TiNbO4 (I-4m2)
functional: PBEsol
net magnetization: 0.10 μB/atom

graphite (carbon) (P6_3/mmc), [11-20], [0001] shear strain component = +3%
functional: vdW-DF3-opt2
strain energy per atom: 0.142 meV per atom
shear stress: 0.173 GPa

In3AlSbP2As (Ima2), under biaxial strain of +2% in the (001) plane
functional: PBE0
calculated min. direct gap: 1.288 eV

LiLa2AuO2S2 (P-4m2)
functional: GW (G0W0 from HSE06)
calculated min. direct gap: 2.828 eV

ZrNbMo2Si2 (Pmn2_1)
functional: r2SCAN
Debye temperature derived from elastic moduli: 505.9 K

Li2CrBr4 (C2/m), +0.8% biaxial strain in the (010) plane
functional: PBEsol
me*: 1.13 m0

Sc3AlGaN5 (Imm2)
functional: PBEsol
wavenumber of the lowest-lying optical phonon at the Brillouin zone centre (negative if imaginary): 78.55 1/cm

K2UO4 (I4/mmm), +3% biaxial strain in the (100) plane
functional: r2SCAN
unit-cell edge length c: 13.60 Å
calculated density: 4.827 g/cm³
mean nearest-neighbour distance: 2.266 Å
shortest O–neighbor distance in the first coordination shell: 1.928 Å
largest O–ligand distance in the first coordination shell: 2.235 Å
lattice strain Δd/d0 of the (100) planes: -0.839 %
measured: unstrained K2UO4 (I4/mmm): a = 4.332, c = 13.188 Å (powder, 295 K, X-ray diffraction)

PdRh3Ni4As2P2 (Pmm2)
functional: HSE06
calculated band-gap energy: 0.00 eV

hexagonal diamond elemental silicon (P6_3/mmc), [0001], [1-100] shear strain component = +1.5%
functional: modified Tersoff (force field)
strain energy per atom: 0.832 meV per atom
shear stress: 0.887 GPa

USbTe (P4/nmm)
functional: r2SCAN
net magnetization: 0.91 μB/atom
measured: saturation moment per atom 0.64 μB (5 K, spontaneous moment from easy-axis magnetisation)

LuGaO3 (Imma)
functional: WC
formation energy: -2.83 eV per atom

C20H14F4O4 (P-1), at p = 2 GPa
functional: r2SCAN+D3(BJ)
length of lattice vector a: 3.747 Å
unit cell dimension b: 9.707 Å
unit-cell edge length c: 10.29 Å
calculated density: 1.782 g/cm³
mean nearest-neighbour distance: 1.173 Å
shortest C–neighbor distance in the first coordination shell: 1.075 Å

Ti2Pd3NiGe3 (Amm2)
functional: r2SCAN
length of lattice vector a: 3.705 Å
unit cell dimension b: 11.29 Å
unit-cell edge length c: 6.514 Å
calculated density: 8.429 g/cm³
mean nearest-neighbour distance: 2.534 Å
shortest Ge–neighbor distance in the first coordination shell: 2.446 Å

KVN2 (Fd-3m)
functional: SCAN+rVV10
average volume per atom: 17.2 Å³ per atom

W3Si5C8 (P3m1)
functional: PET-OMAD-S (machine-learned potential)
Hill shear modulus: 97.36 GPa
Young's modulus (Voigt–Reuss–Hill average): 255.0 GPa
C11: 365.5 GPa
C12: 146.4 GPa
C13: 131.0 GPa
C33: 472.5 GPa

FeCuGa2 (P4/mmm), -1.2% uniaxial strain along [001]
functional: PBEsol
element-resolved orbital moment for the most magnetic element: 0.068 μB
strain energy per atom: 0.082 meV per atom
applied uniaxial stress (σ > 0 for tension): -0.259 GPa

PbZn3SSe3 (P3m1)
functional: GLLB-SC
calculated min. direct gap: 2.313 eV

YSc2InC (P4/mmm)
functional: MACE-MPA-0 (machine-learned potential)
Hill shear modulus: 64.17 GPa
Young's modulus (Voigt–Reuss–Hill average): 154.7 GPa
C11: 178.7 GPa
C12: 63.10 GPa
C13: 38.84 GPa
C33: 155.6 GPa

SrB6 (Pm-3m), -2.25% uniaxial strain along [110]
functional: PBEsol
average volume per atom: 10.3 Å³ per atom

Mg3Pb3Cu4In4 (Cm), Cm-ordered, unlike-pair fraction 88%
functional: LDA
density of states within about 0.4 eV of the Fermi energy: 0.344 states/eV per atom

SnGeO4 (Cmmm), +2.4% biaxial strain in the (100) plane, other dimensions held
functional: TPSS
reciprocal of the direction-averaged inverse hole effective mass: 1.473 m0
strain energy per atom: 14.45 meV per atom
average in-plane stress (tensile positive): 11.44 GPa

Mg4Pt3In (P4/mmm)
functional: rSCAN
density of states within about 0.2 eV of the Fermi energy: 0.282 states/eV per atom

TaSn2S3Te2Se (Cm)
functional: HSE06
remark: doubtful
density of states within about 0.2 eV of the Fermi energy: 0.202 states/eV per atom

BaAl2HfO6 (P2_1/c), at p = 2.5 GPa
functional: HSE06
calculated band-gap energy: 5.54 eV

TiNb2Ru4Al (R3m), R3m-ordered, unlike-pair fraction 25%
functional: HSE06
remark: doubtful: it includes the strain energy of another functional's geometry
energy difference ΔE with respect to the R-3m arrangement having 100% dissimilar-atom pairs: 10.37 meV per atom

InGa6Sb7 (R3)
functional: r2SCAN+SOC
remark: doubtful: it includes the strain energy of another functional's geometry
formation energy: -0.23 eV per atom

MgHg3Se4 (R3m)
functional: PBEsol
average volume per atom: 28.2 Å³ per atom

GeH4 (germanium tetrahydride) (Pmma)
functional: rev-vdW-DF2
remark: doubtful
optical constant n at 589 nm: 1.370

tetragonal scheelite BiVO4 (I41/a), +1.6% biaxial strain in the (001) plane
functional: HSE06
calculated min. direct gap: 3.519 eV
reciprocal of the direction-averaged inverse hole effective mass: 1.061 m0
strain energy per atom: 4.514 meV per atom
average in-plane stress (tensile positive): 3.479 GPa

Mo2VTe6 (C2/m)
functional: rev-vdW-DF2
average volume per atom: 25.8 Å³ per atom

Hf2Co6B (Fm-3m), under biaxial strain of -0.75% in the (001) plane
functional: MACE-MPA-0 (machine-learned potential)
average volume per atom: 11.9 Å³ per atom